Simulation summary

[GGA-PBE] rock-salt LiCl in Fm-3m, +1.2% biaxial strain in the (001) plane: electron band mass = 0.47 m_0
[GGA-PBEsol] TiSiC2 in P3m1, +1% axial strain in the [0001] direction (remark: doubtful): electron band mass = 0.27 m_0
[GGA-PBEsol] In2AlPSb2 in I-4m2 (remark: doubtful: the gap is so narrow that the bands may be inverted): electron band mass = 0.02 m_0
[TPSS] rutile SnO2 in P42/mnm, (001) plane strained biaxially by -0.75%: electron band mass = 0.18 m_0; vs experiment: unstrained SnO2 (rutile, P42/mnm): electron mass 0.24 m_e
[MS2] half-Heusler TiNiGe in F-43m: electron band mass = 0.83 m_0
[r²SCAN] rocksalt MgO, +1.5% [001]/[110] shear strain: electron band mass = 0.37 m_0
[PW91] T2-MgAl2C2 in P-3m1, at 4 GPa: electron band mass = 0.36 m_0
[r²SCAN] zincblende ZnS in F-43m, +1% axial strain in the [110] direction: electron band mass = 0.20 m_0; vs experiment: unstrained ZnS (zincblende, F-43m): electron mass 0.34 m_e (average mass at zone centre)
[PBE+D3(BJ)] cubic BP, +2.4% axial strain in the [001] direction: electron band mass = 0.31 m_0; vs experiment: unstrained BP (zincblende, F-43m): electron mass 0.67 m_e (300 K)
[WC] marcasite-type FeP2 in Pnnm: electron band mass = 1.18 m_0
[PBE+D3(BJ)] GaAlO3 in R3m, +0.5% biaxial strain in the (0001) plane: electron band mass = 0.30 m_0
[DFT-LDA] wurtzite AlSb in P63mc: electron band mass = 0.15 m_0; vs experiment: AlSb (zincblende, F-43m): electron mass 0.39 m_e
[PBE+D3] 2H-SnS2 in P-3m1, (0001)-plane biaxial strain: +1%, cell clamped out of plane: electron band mass = 0.44 m_0
[MS2] ordered Mg0.5Zn0.5Se in P3m1, (0001)-plane biaxial strain: +2%, cell clamped out of plane: electron band mass = 0.15 m_0
[GGA-PBEsol] LaOCl in P4/nmm, P = 1.5 GPa: electron band mass = 0.67 m_0
[PW91] cubic CdTe, (001) plane strained biaxially by +1%: electron band mass = 0.06 m_0; vs experiment: unstrained CdTe (zincblende, F-43m): electron mass 0.1 m_e (300 K)
[PW91] cubic perovskite BaSnO3, P = 10 GPa: electron band mass = 0.20 m_0; vs experiment: BaSnO3 (cubic perovskite, Pm-3m): electron mass 0.19 m_e (doped, film, 300 K, FTIR free carrier absorption with Hall carrier concentration)
[GGA-PBE] cubic Na2S, P = 2 GPa: electron band mass = 0.29 m_0
[rSCAN] perovskite KTaO3: electron band mass = 0.40 m_0; vs experiment: electron mass 0.8 m_e (perovskite, density-of-states, Seebeck coefficient)
[GGA-PBEsol] ScAgSe2 in P-3m1, (0001) plane strained biaxially by +0.75%: electron band mass = 0.44 m_0
[GGA-PBEsol] Li3As in P63/mmc: electron band mass = 0.28 m_0
[GGA-PBEsol] NaTaN2 in R-3m, (11-20)-plane biaxial strain: -2.4%, cell clamped out of plane (remark: doubtful): electron band mass = 0.55 m_0
[DFT-LDA] Ba3CdF8 in Pm-3m: electron band mass = 0.51 m_0
[MS2] B2NP in P-4m2, (001) plane strained biaxially by -1% (remark: doubtful): electron band mass = 0.34 m_0